Calculated properties

| compound | symmetry | case | method | remark | result | measured |
|---|---|---|---|---|---|---|
| rhombohedral Si5C3Ge2 | R3m | neutral C(Si) center (site 5 of 5), simulation box of 30 atoms | PBE | - | density of states within about 0.4 eV of the Fermi level 0.212 states/eV per atom | - |
| tetragonal ordered Al0.5Ga0.5Sb | P-4m2 | - | PET-MAD-S 1.6+D3(BJ) (machine-learned potential) | - | volume 28.8 Å³/atom | - |
| rhombohedral dithallium oxide | R-3m | - | r²SCAN+D4 | - | energy of formation -0.71 eV/atom | formation enthalpy = -175.31 kJ/mol |
| hexagonal YAgPb | P-62m | - | PBE | - | volume 25.1 Å³/atom | - |
| monoclinic LiPS3 | C2/m | neutral P(Li) center, 30-atom supercell, referenced to the pure elements | PBEsol | doubtful: it includes the strain energy of another functional's geometry | defect formation energy 3.45 eV | - |
| rock salt calcium monoselenide(0 0 1) slab | - | d_slab = 5.9 Å | HSE06@PBE | - | computed band gap 3.57 eV | bulk CaSe (Fm-3m): band gap = 3.85 eV |
| germanium | - | - | LDA | - | volume 21.9 Å³/atom | volume = 22.64 Å³/atom (298 K, diffraction) |
| CdHg2S3 | P3m1 | (11-20) surface, 8.5 Å film | LDA | - | computed smallest direct gap 0.904 eV | - |
| Heusler LiPd2Ge | Fm-3m | (110) surface, 8.5 Å film | PBE | - | work function 4.04 eV | - |
| SnHfO3 | R-3 | sheet, 1 layer | LDA | - | computed band gap 3.41 eV | - |
| monoclinic Ir3Ni2(1 0 0) slab | C2/m | d_slab = 7.5 Å | PBEsol | - | density of states within about 0.2 eV of the Fermi level 1.591 states/eV per atom | - |
| 1T-titanium(IV) telluride | - | - | vdW-DF-cx | - | density of states within about 0.4 eV of the Fermi level 0.533 states/eV per atom | - |